Computed values

Within r²SCAN+rVV10, the (100) surface of Zn2Sn2SbAs3 (C2) (ending in half a plane of SbAs over ZnSn, from the bulk band edges) is found to have an E<sub>vac</sub> − E<sub>CBM</sub> of 4.67 eV.
the (101) AgBaFSe surface (P4/nmm) (Se termination above AgF, from the bulk band edges) was studied in DFT (r2SCAN), where its E<sub>vac</sub> − E<sub>CBM</sub> equals 3.23 eV.
Within hybrid DFT (HSE06), the (11-1) O<sub>6</sub>Si<sub>2</sub>Ti surface (C2/c) (O termination above Si, from the bulk band edges) is found to have an E<sub>vac</sub> − E<sub>CBM</sub> of 4.35 eV.
the (011) monoclinic Cl<sub>3</sub>CsSn surface (P2<sub>1</sub>/c) (Cl termination above Sn, Cl and Sn, from the bulk band edges) was studied in r²SCAN+rVV10, where its E<sub>vac</sub> − E<sub>CBM</sub> equals 3.05 eV. Experiment gives Cl3CsSn (Pm-3m) an electron affinity of 3.47 eV (film, IPES aligned with DFT DOS).
the (001) NbO<sub>5</sub>Ta surface (P2<sub>1</sub>/c) (2 O termination above Nb, from the bulk band edges) was studied in DFT (r2SCAN), where its E<sub>vac</sub> − E<sub>CBM</sub> equals 5.67 eV.
Within hybrid DFT (HSE06), the (102) In<sub>2</sub>S<sub>7</sub>Sn<sub>3</sub> surface (P2<sub>1</sub>/m) (S termination above S and InSnS<sub>2</sub>, from the bulk band edges) is found to have an E<sub>vac</sub> − E<sub>CBM</sub> of 4.46 eV.
Within hybrid DFT (HSE06), the (101) CrFMoO<sub>4</sub> surface (P4/nmm) (half a plane of O termination above half a plane of F, half a plane of O and Mo, from the bulk band edges) is found to have an E<sub>vac</sub> − E<sub>CBM</sub> of 5.56 eV.
Within hybrid DFT (HSE06), the (310) Be<sub>3</sub>Se<sub>4</sub>Zn surface (P-43m) (Zn (out of ZnBeSe<sub>2</sub>) termination above Se (out of Be<sub>2</sub>Se<sub>2</sub>), ZnBeSe (out of ZnBeSe<sub>2</sub>), BeSe<sub>2</sub> (out of Be<sub>2</sub>Se<sub>2</sub>) and ZnBeSe<sub>2</sub>, from the bulk band edges) is found to have an E<sub>vac</sub> − E<sub>CBM</sub> of 1.96 eV.
Within r²SCAN+rVV10, the (100) ordered CdTe<sub>0.5</sub>Se<sub>0.5</sub> surface (P-4m2) (CdTe termination above CdSe, from the bulk band edges) is found to have an E<sub>vac</sub> − E<sub>CBM</sub> of 4.77 eV.
Within hybrid DFT (HSE06), the (010) K<sub>2</sub>O<sub>8</sub>S<sub>2</sub> surface (P-1) (O termination above K, from the bulk band edges) is found to have an E<sub>vac</sub> − E<sub>CBM</sub> of 2.00 eV.
The (101) surface of chalcopyrite InAlAs2 (I-42d) (ending in half a plane of As over In, from the bulk band edges) was studied in r²SCAN+rVV10, where its E<sub>vac</sub> − E<sub>CBM</sub> equals 3.78 eV.
Within DFT (r2SCAN), the (110) AlMgNO surface (Pca2<sub>1</sub>) (O termination above Mg, from the bulk band edges) is found to have an E<sub>vac</sub> − E<sub>CBM</sub> of 1.21 eV.
the (11-20) K<sub>6</sub>MgO<sub>4</sub> surface (P6<sub>3</sub>mc) (K termination above KO, from the bulk band edges) was studied in DFT (r2SCAN) (remark: The ionisation energy lies outside the usual range, so it may be wrong), where its E<sub>vac</sub> − E<sub>CBM</sub> equals -0.56 eV.
Within DFT (r2SCAN), the (110) BeGe<sub>2</sub>N<sub>4</sub>Zn surface (I-4) (N termination above BeGe, from the bulk band edges) is found to have an E<sub>vac</sub> − E<sub>CBM</sub> of 3.72 eV.
Within DFT (r2SCAN), the (001) Ruddlesden–Popper Ba<sub>3</sub>O<sub>7</sub>Zr<sub>2</sub> surface (O termination above Ba, from the bulk band edges) is found to have an E<sub>vac</sub> − E<sub>CBM</sub> of 0.33 eV.
Within DFT (r2SCAN), the (10-11) Al<sub>4</sub>Ga<sub>2</sub>O<sub>9</sub> surface (P-3c1) (3 O termination above GaAl<sub>2</sub>, from the bulk band edges) is found to have an E<sub>vac</sub> − E<sub>CBM</sub> of 2.94 eV.
the (110) MgO<sub>6</sub>Ta<sub>2</sub> surface (P4<sub>2</sub>/mnm) (2 O termination above O, from the bulk band edges) was studied in DFT (r2SCAN), where its E<sub>vac</sub> − E<sub>CBM</sub> equals 4.45 eV.
The (100) surface of K2Cu(CO3)2 (Fdd2) (ending in O over KCO, O and Cu, from the bulk band edges) was studied in hybrid DFT (HSE06), where its E<sub>vac</sub> − E<sub>CBM</sub> equals 2.79 eV.
the (10-10) CN<sub>2</sub>Ni surface (P6<sub>3</sub>/mmc) (CN<sub>2</sub> termination above 2 Ni, from the bulk band edges) was studied in hybrid DFT (HSE06), where its E<sub>vac</sub> − E<sub>CBM</sub> equals 3.28 eV.
the (02-27) Ba<sub>3</sub>O<sub>9</sub>Sc<sub>4</sub> surface (R-3m) (Ba3O9Sc4 termination above Ba3O9Sc4, from the bulk band edges) was studied in hybrid DFT (HSE06), where its E<sub>vac</sub> − E<sub>CBM</sub> equals 0.23 eV.
Within hybrid DFT (HSE06), the (10-11) SeSr<sub>3</sub>Te<sub>2</sub> surface (P-3m1) (half a plane of Se termination above Sr, from the bulk band edges) is found to have an E<sub>vac</sub> − E<sub>CBM</sub> of 2.67 eV.
Within hybrid DFT (HSE06), the (001) AsBSi<sub>2</sub> surface (I-42d) (2 Si termination above BAs, from the bulk band edges) is found to have an E<sub>vac</sub> − E<sub>CBM</sub> of 4.73 eV.
the (10-11) B<sub>6</sub>Ba<sub>7</sub>O<sub>18</sub>Pd surface (R-3) (B termination above O, from the bulk band edges) was studied in DFT (r2SCAN), where its E<sub>vac</sub> − E<sub>CBM</sub> equals 3.75 eV.
Within hybrid DFT (HSE06), the (001) R-Nb<sub>2</sub>O<sub>5</sub> surface (O termination above Nb, from the bulk band edges) is found to have an E<sub>vac</sub> − E<sub>CBM</sub> of 5.70 eV. When Nb2O5 (phase not stated) is measured, the electron affinity is 4.33 eV.
Within DFT (r2SCAN), the (001) chalcopyrite CdGeP<sub>2</sub> surface (I-42d) (half a plane of P termination above CdGe, from the bulk band edges) is found to have an E<sub>vac</sub> − E<sub>CBM</sub> of 4.23 eV. Experiment gives CdGeP2 (chalcopyrite, I-42d) an electron affinity of 3.98 eV.
the (11-1) ordered BeSnAs<sub>0.5</sub>P<sub>1.5</sub> surface (C2) (As termination above BeSn, from the bulk band edges) was studied in DFT (r2SCAN), where its E<sub>vac</sub> − E<sub>CBM</sub> equals 4.09 eV.
the (10-10) Ca<sub>9</sub>O<sub>2</sub>Sn<sub>3</sub> surface (P-3m1) (half a plane of Ca termination above CaSnO, 2 Ca and CaSn, from the bulk band edges) was studied in DFT (r2SCAN), where its E<sub>vac</sub> − E<sub>CBM</sub> equals 1.97 eV.
The (130) surface of BaSbO2Cl (Cmcm) (ending in Cl over SbO2, from the bulk band edges) was studied in DFT (r2SCAN), where its E<sub>vac</sub> − E<sub>CBM</sub> equals 1.78 eV.
the (111) Ga<sub>2</sub>In<sub>6</sub>O<sub>8</sub>Pt surface (Fm-3m) (3 O termination above In<sub>3</sub>Ga, from the bulk band edges) was studied in DFT (r2SCAN), where its E<sub>vac</sub> − E<sub>CBM</sub> equals 4.50 eV.
the (310) BeCd<sub>2</sub>O<sub>3</sub> surface (Cmc2<sub>1</sub>) (O termination above Cd, from the bulk band edges) was studied in DFT (r2SCAN), where its E<sub>vac</sub> − E<sub>CBM</sub> equals 4.42 eV.
The (31-1) surface of Sr2MgTeO6 (C2/m) (ending in O over O, from the bulk band edges) was studied in hybrid DFT (HSE06), where its E<sub>vac</sub> − E<sub>CBM</sub> equals 3.04 eV.
Within r²SCAN+rVV10, the (10-1) In<sub>3</sub>Sc<sub>2</sub>Se<sub>6</sub>Y surface (C2/m) (2 Se termination above Se, from the bulk band edges) is found to have an E<sub>vac</sub> − E<sub>CBM</sub> of 3.12 eV.